Compound; Symmetry; System; Functional; Remark; Result; lab value
MgO2Zn; P2/m; neutral F(i), 32 atoms per supercell; r2SCAN+D4; doubtful; "total spin moment per cell 0.500 μ_B; maximum local spin moment 0.223 μ_B"; -
Mg2Si; Fm-3m; neutral Mg-on-Si antisite, 48-atom cell, Si-rich; SevenNet-0 (machine-learned potential); -; E_f 1.7 eV; -
SbScSeTe2; C2/m; neutral Vac(Te) (next to 3 Sb), 30-atom cell, μi = μi(pure element); r2SCAN; doubtful: it includes the strain energy of another functional's geometry; E_f 1.3 eV; -
W2IrRh; -; (110) film, about 8 Å thick, with Ni for the outermost Rh; HSEsol; -; density of states within about 0.2 eV of the Fermi energy 0.557 states/eV per atom; -
GeMgO3 ilmenite; -; Co(Mg), 1 in every 8 substituted; PBEsol; -; substitution energy 4.8 eV; -
AlCaCu(100) surface; I4/mmm; slab thickness = 4.3 Å; optB88-vdW; -; density of states within about 0.2 eV of the Fermi energy 0.760 states/eV per atom; -
Ge3Sn(001) surface; Cmcm; 6.3 Å slab, dangling bonds saturated with H; HISS; -; computed min. direct gap 2.217 eV; -
BrLaO; P4/nmm; -; HSEsol; -; computed energy band gap 5.2 eV; band gap = 5.35 eV (powder, diffuse reflectance)
CoLaO3(100) surface; Pnma; slab thickness = 10.6 Å; r2SCAN; -; workfunction 5.0 eV; -
Pb2SeTe(010) surface; C2/m; slab thickness = 4.4 Å; HSE06; -; computed energy band gap 1.9 eV; bulk PbSe0.5Te0.5 (alloy, Fm-3m): band gap = 0.3 eV (300 K, optical gap)
AlGaPt2Sr; I-4m2; Au(Pt), 1 in every 10 substituted; r2SCAN; -; "unit-cell parameter a 4.252 Å; c 11.12 Å; average distance from the dopant site to its 5 nearest neighbors 2.668 Å; change in average atomic volume 0.899 %"; -
Ni4MnFe3; I4/mmm; -; LDA; -; computed energy band gap 0.0 eV; -
MoNbS8W2; Pmm2; neutral Vac(W) (site 1 of 2), 24 atoms per supercell; HSE06+D3(BJ); -; density of states within about 0.4 eV of the Fermi energy 0.344 states/eV per atom; -
RhY2Zn6(11-20) surface; P-3m1; slab thickness = 5.6 Å; LDA; doubtful: it includes the strain energy of another functional's geometry; specific surface energy 1.8 J/m²; -
B2Nb3(101) surface; P4/mbm; slab thickness = 8.7 Å; HISS; -; density of states within about 0.2 eV of the Fermi energy 0.358 states/eV per atom; -
Y3ScAl4; Im-3m; -; PBEsol; -; atomic volume 22 Å³/atom; -